Simulation summary

| Crystal | Space group | System | observed | Theory | Remark | Result |
|---|---|---|---|---|---|---|
| Mg2AgGaSeO3 | Cm | - | - | HSE | - | calculated lowest direct bandgap 2.330 eV; orientationally averaged effective hole mass (harmonic average) 1.717 m₀ |
| cubic UNi4Al | F-43m | (001) biaxial strain, ε = +3% | - | MACE-MPA-0 (machine-learned potential) | without LO-TO splitting | highest-frequency Γ mode without LO–TO splitting 322 cm⁻¹ |
| rhombohedral LaFCl2 | R3m | P = 4 GPa | - | rev-vdW-DF2 | - | mean atomic volume 21.3 Å^3/atom |
| tetragonal ThFe2Si2 | I4/mmm | [100] axis strained uniaxially by -3.6% | - | r²SCAN | without LO-TO splitting | highest-frequency Γ mode without LO–TO splitting 442 cm⁻¹ |
| monoclinic C8H6Se2 | P21/c | P = 3 GPa | - | HISS | - | calculated band-gap energy 3.08 eV |
| tetragonal Ni7SiAs2 | I4/mmm | - | - | PBEsol+DMFT | - | largest paramagnetic-state d-shell local moment at long times 0.059 μB; largest instantaneous d-shell moment m_inst 0.995 μB; ratio of the quasiparticle effective mass to the band mass 1.325 |
| trigonal Mn2Ir3Ge | P-3m1 | P = 6 GPa | - | GGA-PBEsol | - | C33 474.4 GPa; C44 87.23 GPa; highest spin moment of any atom 3.528 μB; Poisson's ratio (Voigt–Reuss–Hill average) 0.333; aggregate compressional wave velocity V_P 5.120 km s⁻¹; transverse elastic wave velocity in the polycrystal 2.561 km s⁻¹ |
| BaZrF6 | Fm-3m | -0.75% biaxial strain in the (110) plane | - | r²SCAN | - | lowest photon energy hν with α ≥ 10 μm⁻¹ 8.104 eV; reflectivity R(λ = 589 nm) 2.605 %; index of refraction at 589 nm 1.385; optical extinction coefficient at a wavelength of 589 nm 0.000; index of refraction at 193 nm 1.526; optical extinction coefficient at a wavelength of 193 nm 0.000 |
| Ta6PdPt | Pm-3 | +1.6% uniaxial strain along [111], other dimensions held | - | SevenNet-0 (machine-learned potential) | - | elastic strain energy 3.116 meV per atom; applied uniaxial stress (σ > 0 for tension) 3.546 GPa |
| tetragonal Co4Ga | I4/m | spin-unpolarized | - | HSE | - | electronic DOS in a window of about ±0.4 eV centered on the Fermi energy 0.547 states/eV per atom |
| orthorhombic MnCr6Al6 | Immm | - | - | GGA-PBEsol | doubtful | total magnetic moment per atom 0.29 μB per atom |
| tetragonal TaCoAl5 | P4/mmm | - | - | GGA-PBEsol | - | electronic DOS in a window of about ±0.2 eV centered on the Fermi energy 0.488 states/eV per atom |
| orthorhombic FeCo4Cu3 | Pmmm | - | - | r2SCAN-L | - | total magnetic moment per atom 1.19 μB per atom |
| TaCoSi | R-3m | - | - | r²SCAN | - | calculated band-gap energy 0.28 eV |
| trigonal BaMnOsO6 | P312 | (0001) biaxial strain, ε = -4.5% | - | r2SCAN-L | - | total magnetic moment per atom 0.56 μB per atom |
| cubic ordered W0.25Mo0.75 | Fm-3m | P = 5 GPa | - | r²SCAN | - | aggregate compressional wave velocity V_P 6.284 km s⁻¹; transverse elastic wave velocity in the polycrystal 3.397 km s⁻¹; Debye characteristic temperature from elastic data 453.2 K |
| Au5Ag4 | I4/mmm | - | - | r²SCAN | - | mean atomic volume 17.4 Å^3/atom |
| monoclinic KSb | P21/c | - | - | r²SCAN | - | conduction-band effective mass 0.44 m₀ |
| orthorhombic ordered W0.5Mo0.5Se2 | Cmm2 | - | W0.5Mo0.5Se2 (alloy, P63/mmc): smallest direct gap 1.56 eV (optical absorption at room temperature) | rSCAN | - | calculated lowest direct bandgap 1.489 eV |
| monoclinic Na6AsPS8 | Pm | [001] axis strained uniaxially by -2% | - | PET-OMAD-S (machine-learned potential) | - | mean atomic volume 26.2 Å^3/atom |
| anticotunnite Li2O | - | - | - | DD-PBE0 | - | calculated lowest direct bandgap 8.940 eV; 50th-percentile optical transition energy 13.00 eV |
| tetragonal Na2MgH4 | I4/mmm | - | - | LDA | - | mean atomic volume 11.7 Å^3/atom |
| tetragonal Ca2Ir4InSi3 | P-4m2 | - | - | r²SCAN | - | K_0 156 GPa |
| tetragonal InAl4P4As | I-4 | - | - | GFN1-xTB (tight binding) | - | C44 41.20 GPa; Poisson's ratio (Voigt–Reuss–Hill average) 0.301; Vickers hardness predicted by an empirical model 4.775 GPa; aggregate compressional wave velocity V_P 5.953 km s⁻¹; transverse elastic wave velocity in the polycrystal 3.175 km s⁻¹; Debye characteristic temperature from elastic data 375.1 K |